Q: What does SCAN give for NiSi [Pmmn, #59]?
A: The density of states within about 0.2 eV of the Fermi energy is 0.266 states/eV per atom and the avg. Fermi velocity vF is 6.062 10⁵ m/s.

Task: estimate the PBEsol result for MnPd2Ni [Pmm2].
Answer: density of states within about 0.2 eV of the Fermi energy 1.221 states/eV per atom, avg. Fermi velocity vF 2.265 10⁵ m/s, spin polarization near the Fermi level 4.78 % and largest local magnetic moment (spin contribution) 3.509 μ_B

Q: What does PBEsol give for Sn2Pb3Si3 [P3m1]?
A: The density of states within about 0.2 eV of the Fermi energy is 0.151 states/eV per atom.

Task: estimate the PBE result for TiCoIrAl [Pmmm, #47] (biaxially strained by +1% in the (010) plane).
Answer: density of states within about 0.2 eV of the Fermi energy 0.521 states/eV per atom, avg. Fermi velocity vF 3.745 10⁵ m/s and mean in-plane stress (negative in compression) 3.190 GPa

Q: What does PBEsol give for TaMo [R-3m, #166] (biaxially strained by +3% in the (0001) plane)?
A: The density of states within about 0.2 eV of the Fermi energy is 0.790 states/eV per atom and the mean in-plane stress (negative in compression) is 9.914 GPa.

Task: estimate the optB86b-vdW result for V2SSe3 [P3m1, #156] (biaxially strained by +1% in the (0001) plane).
Answer: density of states within about 0.2 eV of the Fermi energy 0.453 states/eV per atom, spin polarization near the Fermi level -34.64 % and largest local magnetic moment (spin contribution) 0.839 μ_B

Q: What does PBE give for ZrTaCoSi2 [I-4m2, #119] ((001) biaxial strain, ε∥ = -3%, ε⊥ = 0)?
A: The density of states within about 0.2 eV of the Fermi energy is 0.703 states/eV per atom, the spin polarization near the Fermi level is 4.80 %, the largest local magnetic moment (spin contribution) is 1.043 μ_B, the total energy per atom referenced to zero strain is 34.97 meV atom⁻¹ and the mean in-plane stress (negative in compression) is -12.33 GPa.

Q: What does PW91 give for Hf2Ta3N5 [R-3m, #166] (remark: doubtful)?
A: The density of states within about 0.2 eV of the Fermi energy is 0.365 states/eV per atom.

Q: What does RPBE give for MgCu2 Laves phase (at 5 gigapascals)?
A: The density of states within about 0.2 eV of the Fermi energy is 0.406 states/eV per atom.

Task: estimate the WC result for NbWIr6 [P-6m2, #187] (+2% strain along the [0001] axis, no transverse cell relaxation).
Answer: density of states within about 0.2 eV of the Fermi energy 0.474 states/eV per atom

Q: What does PBE give for Sr2AgAuP2 [P-6m2, #187]?
A: The density of states within about 0.2 eV of the Fermi energy is 0.031 states/eV per atom.

Task: estimate the MS2 result for Cd7Sn [P4/mmm].
Answer: density of states within about 0.2 eV of the Fermi energy 0.368 states/eV per atom

Task: estimate the PBE result for CoNi2GeAl2 [P4mm, #99] (uniaxial [110] strain of +2.4%).
Answer: density of states within about 0.2 eV of the Fermi energy 0.532 states/eV per atom, spin polarization near the Fermi level -12.40 %, largest local magnetic moment (spin contribution) 0.640 μ_B, total energy per atom referenced to zero strain 3.415 meV atom⁻¹ and uniaxial stress (+ tensile, − compressive) 3.613 GPa

Q: What does r²SCAN give for HfNbC2 [P4/mmm, #123]?
A: The density of states within about 0.2 eV of the Fermi energy is 0.281 states/eV per atom, the avg. Fermi velocity vF is 7.560 10⁵ m/s, the arithmetic mean of the Voigt and Reuss shear moduli is 206.7 GPa, the isotropic Young's modulus in the Voigt–Reuss–Hill (VRH) scheme is 498.6 GPa, the elastic stiffness c11 is 550.5 GPa and the elastic stiffness c12 is 171.1 GPa.

Q: What does PBEsol give for ZrTi2N2O [I4mm] (+0.5% biaxial strain in the (100) plane)?
A: The density of states within about 0.2 eV of the Fermi energy is 0.520 states/eV per atom, the total energy per atom referenced to zero strain is 0.673 meV atom⁻¹ and the mean in-plane stress (negative in compression) is 2.060 GPa.

Q: What does WC give for InAuO [Cmme, #67]?
A: The density of states within about 0.2 eV of the Fermi energy is 0.072 states/eV per atom.

Q: What does LAK give for Pd [Fm-3m]?
A: The density of states within about 0.2 eV of the Fermi energy is 2.193 states/eV per atom, the avg. Fermi velocity vF is 2.591 10⁵ m/s, the ħω_p (directional average) is 6.546 eV and the direction-averaged ρλ is 5.219 10⁻¹⁶ Ω m².
When it is measured, the plasma energy is 5.46 eV (Drude fit by eye to infrared optical constants).

Task: estimate the PBE result for Zn2SSe [R-3m, #166].
Answer: density of states within about 0.2 eV of the Fermi energy 0.207 states/eV per atom and avg. Fermi velocity vF 3.955 10⁵ m/s

Task: estimate the PBE result for CsLaTi2S6 [P-6m2].
Answer: density of states within about 0.2 eV of the Fermi energy 0.272 states/eV per atom

Task: estimate the revPBE result for MnP-type FeAs [Pnma, #62] (remark: doubtful).
Answer: density of states within about 0.2 eV of the Fermi energy 0.263 states/eV per atom

Task: estimate the r²SCAN result for Cr6Cu2CN [Fm-3m] (+3.6% biaxial strain in the (111) plane, other dimensions held).
Answer: density of states within about 0.2 eV of the Fermi energy 1.347 states/eV per atom, total energy per atom referenced to zero strain 43.86 meV atom⁻¹ and mean in-plane stress (negative in compression) 16.68 GPa

Q: What does r²SCAN give for WMoPt2 [Pm, #6] (uniaxial [001] strain of +1.5%)?
A: The density of states within about 0.2 eV of the Fermi energy is 0.723 states/eV per atom, the total energy per atom referenced to zero strain is 3.305 meV atom⁻¹ and the uniaxial stress (+ tensile, − compressive) is 4.483 GPa.

Task: estimate the PBE result for Pd4GeSi [P-6m2, #187].
Answer: density of states within about 0.2 eV of the Fermi energy 0.492 states/eV per atom

Task: estimate the PBE result for ZrTiSi2 [Pmn21, #31] (uniaxial [100] strain of -1.5%).
Answer: density of states within about 0.2 eV of the Fermi energy 0.311 states/eV per atom, total energy per atom referenced to zero strain 2.282 meV atom⁻¹ and uniaxial stress (+ tensile, − compressive) -2.896 GPa

Q: What does WC give for Si3C [P-4m2, #115] ((001) biaxial strain, ε∥ = +3.6%, ε⊥ = 0)?
A: The density of states within about 0.2 eV of the Fermi energy is 0.075 states/eV per atom.

Task: estimate the PBE result for diamond-cubic Ge [Fd-3m, #227] (remark: doubtful).
Answer: density of states within about 0.2 eV of the Fermi energy 0.014 states/eV per atom

Q: What does PBE give for PdPt3Ge2Si2 [Pm, #6]?
A: The density of states within about 0.2 eV of the Fermi energy is 0.254 states/eV per atom.

Task: estimate the PW91 result for a free-standing 2D crystal of Ge2P2Te (strained +2.4% along both in-plane axes).
Answer: density of states within about 0.2 eV of the Fermi energy 0.418 states/eV per atom, total energy per atom referenced to zero strain 12.61 meV atom⁻¹ and average in-plane stress (tensile positive) 3.431 N/m

Q: What does PBEsol give for K2ZrMoO6 [P4/mmm, #123] (at 4 gigapascals)?
A: The density of states within about 0.2 eV of the Fermi energy is 0.113 states/eV per atom.

Task: estimate the MS2 result for Ga3AsSb2 [P3m1, #156] (biaxially strained by +3% in the (0001) plane).
Answer: density of states within about 0.2 eV of the Fermi energy 0.034 states/eV per atom

Task: estimate the PBE result for Zn3As2 [Pn-3m, #224] (at 1.5 gigapascals) (remark: doubtful).
Answer: density of states within about 0.2 eV of the Fermi energy 0.159 states/eV per atom

Task: estimate the revTPSS result for Sr2TiNbO6 [P4/mmm, #123].
Answer: density of states within about 0.2 eV of the Fermi energy 0.190 states/eV per atom